Computed values

Calculations on CsPbInCl6 in P312 (-2.4% uniaxial strain along [11-20], other dimensions held) with DFT (PBEsol) yield an energy relative to the unstrained cell of 1.560 meV/atom and a uniaxial stress, positive in tension of -0.580 GPa. With spline MEAM (force field), we obtain for W in Im-3m a volume of 16 Å³ per atom. In the lab, it shows a volume of 15.85 Å³/atom (298 K, diffraction). Calculations on ordered In0.5Ga0.5YN2 in R3m, no. 160 (under uniaxial strain of +3.6% in the [11-20] direction) with r²SCAN+D3(BJ) yield a calculated band gap of 1.0 eV. Calculations on CdGaSn2 in P4/mmm (on the lattice of InGaSn2) with DFT (PBEsol) (remark: doubtful) yield a density of states within about 0.2 eV of the Fermi level of 0.485 states/eV per atom and a mean Fermi velocity of 10.57 10⁵ m/s. Calculations on rock-salt ZnO in Fm-3m (-0.5% uniaxial strain along [001]) with HSE06 hybrid DFT yield a volume of 10 Å³ per atom. In experiments on unstrained ZnO (P63mc), the volume is 11.80 Å³/atom (diffraction). Calculations on NiAgCu2 in P4mm with DFT (PBEsol) yield a lowest optical phonon at the zone centre (negative if imaginary) of 116.1 cm⁻¹. Calculations on YScCu6 in P4/mmm (on the lattice of YScZn6) with HSE06 hybrid DFT yield a density of states within about 0.2 eV of the Fermi level of 0.499 states/eV per atom. Calculations on MnGa in P2_13, no. 198 with PET-OMat-S (machine-learned potential) yield a lowest optical phonon at the zone centre (negative if imaginary) of 86.59 cm⁻¹. Calculations on Ag2MgGeS2Te2 in Fmm2, no. 42 with PBEsol+D3(BJ) yield a calculated band gap of 0.0 eV. Calculations on Zr4C3O in Pm-3m, no. 221 with MS2 (remark: doubtful: the cell and its end members may not have kept one structure) yield an energy of mixing from ZrC and ZrO in the Fm-3m structure of -118.0 meV/atom. Calculations on ZrTi2O6 in Cm (at 2.5 GPa) with r2SCAN meta-GGA yield a lattice constant a of 9.781 Å, a lattice constant b of 3.637 Å, a lattice constant c of 6.596 Å, a density of 4.578 g/cm³, a mean distance to the nearest neighbour of 1.878 Å and a shortest distance from Zr to its first shell of neighbours of 2.045 Å. When ZrTi2O6 (srilankite, Pbcn) at ambient pressure is measured, the density is 4.77 g/cm³. With PET-MAD-S 1.6+D3(BJ) (machine-learned potential), we obtain for AgCuHgGeSe4 in I-4 (+0.5% biaxial strain in the (100) plane) (remark: without LO-TO splitting) a highest zone-center phonon of 255 cm⁻¹. With r2SCAN meta-GGA, we obtain for In3Ga3Sb2P4 in Cm, no. 8 (-1.6% (001) biaxial strain) a longest distance from Sb to its first shell of neighbours of 2.811 Å and a strain normal to the (001) plane of 1.235 %. Calculations on B-tantala in C2/c, no. 15 (-1.5% biaxial strain in (001), no Poisson relaxation) with HSE06 hybrid DFT yield a calculated band gap of 4.8 eV. As measured, unstrained Ta2O5 (phase not stated) has a band gap of 4.2 eV (300 K). Calculations on LaOs2Al2B in P4/mmm with r2SCAN meta-GGA yield an elastic constant C33 of 250.8 GPa, an elastic constant C44 of 86.00 GPa, a Poisson's ratio (Hill average) of 0.218, a longitudinal speed of sound in a polycrystal of 5.624 km/s, a transverse speed of sound in a polycrystal of 3.376 km/s and an elastic Debye temperature of 433.5 K. Calculations on Pb4SnSe2Te3 in R3m, no. 160 with MACE-MPA-0 (machine-learned potential) yield a formation energy of -0.5 eV per atom.